Computed values

According to PET-OMat-S (machine-learned potential), Co₂NiSi₃ [No. 164] has a ΔEf of -0.37 eV/atom.
At the GFN1-xTB (tight binding) level, inverse spinel MgGa2O4 [Imma] shows a volume per atom of 10.6 Å³ per atom.
At the GLLB-SC level, SnTiSe₄ [No. 82] shows a directional harmonic mean hole mass ⟨1/mh*⟩⁻¹ of 0.717 mₑ.
According to PET-OMat-S (machine-learned potential), Y₂AgGa [No. 123] (remark: without LO-TO splitting) has an ω_max(Γ) of 148 cm-1.
At the PBE level, KCsClI [P4/mmm] (at 2 GPa) shows a calculated smallest direct gap of 4.158 eV.
At the PBE level, GeCO4 [C2] shows a ΔEf of -1.31 eV/atom.
According to PBE, Sc₂YAl₃N₆ [No. 12] has a calculated band gap of 0.84 eV.
According to LAK, 4H-elemental silver [No. 194] has an electronic DOS in a window of about ±0.2 eV centered on the Fermi energy of 0.277 states/eV per atom and a mean Fermi velocity ⟨vF⟩ of 14.22 10⁵ m/s.
At the LDA level, WMo [No. 65] (+3% biaxial strain in the (010) plane) shows an electronic DOS in a window of about ±0.2 eV centered on the Fermi energy of 0.561 states/eV per atom, a mean Fermi velocity ⟨vF⟩ of 7.897 10⁵ m/s, an elastic strain energy of 41.54 meV per atom and a mean in-plane stress σ∥ (positive = tensile) of 13.88 GPa.
According to PET-OMat-S (machine-learned potential), fluorite PrO₂ [No. 225] (at 12 GPa) (remark: without LO-TO splitting) has an ω_max(Γ) of 423 cm-1.
According to MACE-MPA-0+D3(BJ) (machine-learned potential), LaLuO3 [Pnma] (+2% uniaxial strain along [001]) has a volume per atom of 14.5 Å³ per atom.
At the PBEsol level, BaCaVO₄ [No. 107] (-3% biaxial strain in the (100) plane) shows a volume per atom of 12.7 Å³ per atom.
According to PBEsol, CoNi₃Ge₄ [No. 146] (on the lattice of CoNi3Si4) has a DOS(EF) of 0.393 states/eV per atom.
According to PBE, Cs₃TiF₇ [No. 127] (+2.4% biaxial strain in the (001) plane) has a calculated smallest direct gap of 3.174 eV.
At the MACE-MPA-0 (machine-learned potential) level, TaWCo₆ [No. 187] (-3.6% biaxial strain in the (11-20) plane) shows an elastic strain energy of 42.77 meV per atom and a mean in-plane stress σ∥ (positive = tensile) of -15.37 GPa.
According to EAM (force field), Fe2CoPd2Ni [Amm2] (+3% uniaxial strain along [010]) has a volume per atom of 12.7 Å³ per atom.
According to PBE, Sc2BN3 [Immm] has a ΔEf of -0.67 eV/atom.
According to PBE+D3(BJ), SnSiO₄ [No. 9] (remark: doubtful) has a directional harmonic mean hole mass ⟨1/mh*⟩⁻¹ of 5.748 mₑ.
According to PBE, niobium monoarsenide (NbAs) [No. 109] has a calculated density of 7.858 g/cm^3, an average distance from each atom to its closest neighbor of 2.633 angstrom, a cell parameter a of 3.471 angstrom, a cell length c of 11.78 angstrom and an As-site bond length averaged over the 6 nearest neighbours of 2.635 angstrom. Experiment gives NbAs (I41md) a density of 7.93 g/cm³ (tetragonal) and a = 3.454, c = 11.684 Å (tetragonal, powder, 300 K, synchrotron XRD).
According to PBEsol, an ultrathin sheet of BiSbSeTe₂ has a CBM effective mass of 0.09 mₑ.
According to PBEsol, NiAgCu₂ [No. 166] has a total magnetic moment per atom of 0.04 Bohr magnetons per atom.
According to AM05, YSc₆InN₈ [No. 12] has a calculated band gap of 0.35 eV.
According to HSE06@PBE, AlPO4 [I-4] has a calculated band gap of 7.66 eV. Experimentally, AlPO4 (phase not stated) has an optical gap of 8.1 eV.
At the rev-vdW-DF2 level, TaNb₂MoCo₈ [No. 115] (remark: doubtful: it includes the strain energy of another functional's geometry) shows a ΔEf of -0.16 eV/atom.
According to WC, PbHfO₂S [No. 123] (on the lattice of BaHfO2S) has a calculated band gap of 1.40 eV.
According to MACE-MPA-0+D3(BJ) (machine-learned potential), elemental selenium (Se) [No. 152] (+1.5% uniaxial strain along [0001], other dimensions held) (remark: doubtful: it relaxed to a cell whose proportions differ from the given one's by over 8%) has an elastic strain energy of 0.984 meV per atom and a stress along the uniaxial loading direction (positive for tension) of 0.729 GPa.
At the SevenNet-0 (machine-learned potential) level, NiCuSn₂ [No. 164] shows a volume per atom of 18.4 Å³ per atom.
According to PBE, platinum (Pt) has a C44 of 61.46 GPa, a VRH Poisson's ratio of 0.400, a speed of sound (longitudinal, polycrystalline) of 3.933 km s⁻¹, a transverse wave speed cT in a polycrystalline solid of 1.604 km s⁻¹ and a Debye temperature from elastic constants of 216.3 K. In the lab, it shows a C44 of 76.5 GPa (fcc), a Poisson's ratio of 0.39 (fcc, 293 K), a longitudinal speed of sound of 3.96 km/s (298 K), a transverse speed of sound of 1.67 km/s (298 K) and a Debye temperature of 229 K (calorimetric, low-temperature limit).
At the PBEsol level, Ba₂ZrSnO₆ [No. 123] (+2% uniaxial strain along [110]) shows a cell parameter a of 5.899 angstrom, a cell length c of 4.153 angstrom, a calculated density of 6.673 g/cm^3, an average distance from each atom to its closest neighbor of 2.244 angstrom, a shortest Zr–X distance (X in the first shell) of 2.070 angstrom and a longest Zr–X distance (X = first-shell neighbor) of 2.115 angstrom.
At the PBEsol level, Ta₈Nb₂C₅ [No. 12] shows a cell parameter a of 18.88 angstrom, a length of lattice vector b of 3.098 angstrom, a cell length c of 7.287 angstrom, a calculated density of 13.73 g/cm^3, an average distance from each atom to its closest neighbor of 2.177 angstrom and a lattice parameter β (conventional cell) of 106.0 °.
According to PBEsol, AlB₂P₂As [No. 44] (-2% uniaxial strain along [010]) has a cell parameter a of 3.416 angstrom, a length of lattice vector b of 3.368 angstrom, a cell length c of 15.33 angstrom, a calculated density of 3.491 g/cm^3, an average distance from each atom to its closest neighbor of 2.072 angstrom and a shortest P–X distance (X in the first shell) of 2.014 angstrom.
At the PBEsol level, W3Si [P42/nbc] shows a ΔEf of -0.09 eV/atom.